DFT results

vdW-DF2 gives rock-salt ThC [Fm-3m] a formation energy from the elements of -0.40 eV atom⁻¹. Experiment gives it a formation enthalpy of -29.6 kcal/mol (single crystal, 298 K).

DFT (PBE) predicts that L12 ScRh3 has a magnetization M of 0.00 μ_B/atom.

DFT (PBE) predicts that Ruddlesden-Popper Sr2TiO4 [I4/mmm] has a unit-cell edge length a of 3.920 angstrom and a c-axis lattice parameter of 12.653 angstrom. As measured, it has a = 3.886, c = 12.592 Å (tetragonal layered perovskite, reference powder diffraction card, X-ray diffraction).

r2SCANh predicts that TbFeO3 [Pnma] (remark: 4f moments left out) has a spin magnetic moment of Fe of 3.93 μ_B. Measurements on it find an ordered moment of 4.8 μB (orthorhombic perovskite, for Fe, neutron diffraction).

r2SCAN+rVV10 gives Ti5Si3 [P63/mcm] a bulk modulus of 151 GPa. Experimentally, it has a bulk modulus of 140 GPa (single crystal, Hill average of elastic constants measured by resonance).

B3LYP predicts that inverse Heusler Fe2CoSi [F-43m] has a spin magnetic moment of Fe of 2.98 μ_B and a spin magnetic moment of Co of 1.57 μ_B.

PBE+D3 predicts that 3C-carborundum [F-43m, #216] has a formation energy from the elements of -0.28 eV atom⁻¹. When it is measured, the formation enthalpy is -65.3 kJ/mol (cubic, beta, 298.15 K).

AM05 gives rock-salt titanium(III) nitride [Fm-3m, #225] (remark: without LO-TO splitting) a highest optical phonon frequency at Γ of 537 cm-1.